Simulation summary

When InAlP₂ in R3m, No. 160 (+2% biaxial strain parallel to (112̄0)) is calculated with LDA (remark: doubtful: the result may owe much to the strain of another method's geometry), the computed energy band gap is 0.91 eV. Experimentally, In0.5Al0.5P (zincblende random alloy, F-43m) has a smallest direct gap of 2.6 eV (film, low-temperature optical absorption).
When Ag₂GeS₂Se in Cmc2₁, No. 36 is calculated with GGA-PBEsol, the bulk modulus B_0 is 61 GPa.
When ZrW₂S₅Se in Cm, No. 8 (under 3 GPa pressure) is calculated with r2SCAN+rVV10, the volume per atom is 19.0 A^3/atom.
When Ge₃Si₂C in I4̄m2, No. 119 (under 5 GPa pressure) is calculated with LDA, the volume per atom is 16.9 A^3/atom.
When Ca₂ZnNSb in P4/mmm, No. 123 is calculated with GGA-PBEsol, the formation enthalpy is -0.80 eV per atom.
We ran LDA on Zn2PS4 in I-42m (on the lattice of Cu2PS4) and found that its computed energy band gap is 0.00 eV.
When WRuIr₂ in Ama2, No. 40 is calculated with PBEsol+DMFT, the highest long-lived on-site d-electron moment in the paramagnetic (PM) phase is 0.062 Bohr magnetons, the largest instantaneous d-shell magnetic moment is 1.524 Bohr magnetons and the effective mass enhancement is 1.050.
We ran r²SCAN on NaIn₃ in I4/mmm, No. 139 and found that its average DOS within approximately ±0.2 eV of the Fermi level is 0.398 states/eV per atom and its Fermi-surface average of v_F is 10.74 10⁵ m/s.
We ran OFR2 on ZrTiIr in Imma, No. 74 (remark: doubtful: it includes the strain energy of another functional's geometry) and found that its formation enthalpy is -0.80 eV per atom.
We ran HSE on BaSrZn4 in P6/mmm (on the lattice of BaSrAu4) and found that its average DOS within approximately ±0.2 eV of the Fermi level is 0.778 states/eV per atom.
We ran r²SCAN on La2Zn3Ge in Pmm2 and found that its computed energy band gap is 0.00 eV.
When Ta3CuZn2 in P4/mmm is calculated with PET-OMat-S (machine-learned potential), the formation enthalpy is 0.05 eV per atom.
When Na2CdF6 in Fm-3m is calculated with HSE (remark: doubtful: a missing or small moment may come from starting with too little spin, or none), the average DOS within approximately ±0.2 eV of the Fermi level is 0.657 states/eV per atom.
We ran GGA-PBEsol on TiSiC₂ in R3m, No. 160 (+2% biaxial strain parallel to (0001)) (remark: without LO-TO splitting) and found that its highest optical phonon frequency at Γ is 793 cm-1.
When Mg₂CdZn₂Te₅ in Imm2, No. 44 is calculated with GGA-PBEsol, the directional harmonic mean hole mass ⟨1/m_h*⟩⁻¹ is 0.290 m_e, the polycrystalline shear modulus in the Voigt-Reuss-Hill approximation is 15.59 GPa, the Young's modulus (Voigt–Reuss–Hill average) is 41.64 GPa, the Poisson's ratio ν_H in the Hill approximation is 0.335 and the longitudinal sound speed in the polycrystalline material is 3.570 km s⁻¹.
When CaAlGa₃O₇ in P1, No. 1 ([010] axis strained by +2%, remaining dimensions unchanged) is calculated with CHGNet 0.3.0 (machine-learned potential) (remark: without LO-TO splitting), the highest optical phonon frequency at Γ is 780 cm-1.
We ran GGA-PBEsol on Ba4Cd2BiAsSb2 in Pm (remark: doubtful: the gap is so narrow that the bands may be inverted) and found that its CBM effective mass is 0.30 m_e.
When Heusler Co₂MnGa in Fm3̄m, No. 225 is calculated with N12, the magnetic moment is 1.01 μB per atom. Experiment gives it a saturation moment per atom of 1.01 μB (L21, spontaneous magnetisation at 4.2 or 5 K).
When TaZrCN in R3m, No. 160 is calculated with r²SCAN, the formation enthalpy is -1.27 eV per atom.
We ran GGA-PBEsol on Nb₂Ni in I4/mcm, No. 140 and found that its volume per atom is 15.2 A^3/atom.
When AgCuTlInSe4 in I-4 is calculated with HSE, the computed lowest direct band-gap energy E_dir is 0.180 eV.
We ran r2SCAN+rVV10 on CrAuSe4 in P2/m and found that its highest spin moment of any atom is 2.971 Bohr magnetons.
We ran GGA-PBEsol on BaCdIn₃ in I4̄m2, No. 119 (uniaxially strained by -2% along [100]) and found that its average DOS within approximately ±0.2 eV of the Fermi level is 0.303 states/eV per atom, its total energy per atom referenced to zero strain is 1.810 meV/atom and its uniaxial tensile stress (negative in compression) is -1.160 GPa.
When V₃Al in P4/mmm, No. 123 is calculated with LDA, the average DOS within approximately ±0.2 eV of the Fermi level is 0.763 states/eV per atom and the Fermi-surface average of v_F is 2.707 10⁵ m/s.